Compound	Space group	System	Functional	Remark	Volume [A^3/atom]	measured
zinc peroxide (ZnO$_{2}$)	Pa$\bar{3}$	biaxial ε$_{∥}$ = -3%, (001) plane	PBEsol	-	9.3	-
B$_{4}$SbAs$_{3}$	P$\bar{4}$3m	-	r²SCAN	-	14.8	-
RbVI$_{3}$	P6$_{3}$/mmc	-	HSE06	not the ground state	40.1	RbVI3 (P63cm): volume 37.76 Å³/atom (diffraction)
YNi$_{2}$Si$_{2}$	I4/mmm	-	PET-OMAD-S (machine-learned potential)	-	14.6	volume 14.97 Å³/atom (diffraction)
BaInO$_{3}$	Pm$\bar{3}$m	-	PBEsol	-	14.9	-
MgHfRuCu	F-43m	-	PBEsol	-	15.6	-
SnGeSeTe	R3m	+3% biaxial strain in the (0001) plane	PBEsol	-	27.1	-
gadolinium vanadate (GdVO$_{4}$)	P4/nbm	[110] axis strained uniaxially by -1%	MACE-MPA-0+D3(BJ) (machine-learned potential)	-	12.2	unstrained GdVO4 (I41/amd): volume 13.86 Å³/atom (293 K, diffraction)
distrontium germanide (Sr$_{2}$Ge)	Fm$\bar{3}$m	-	PBEsol	-	36.2	Sr2Ge (Pnma): volume 33.67 Å³/atom (diffraction)
SrRh$_{2}$Sn$_{2}$	Fmmm	-	PET-MAD-S 1.6 (machine-learned potential)	-	22.8	-
zinc-blende ZnS	-	-	vdW-DF-C09	-	19.9	volume 19.78 Å³/atom (diffraction)
Mg2Cd3Se5	I-4m2	-	r2SCAN+rVV10	-	27.4	-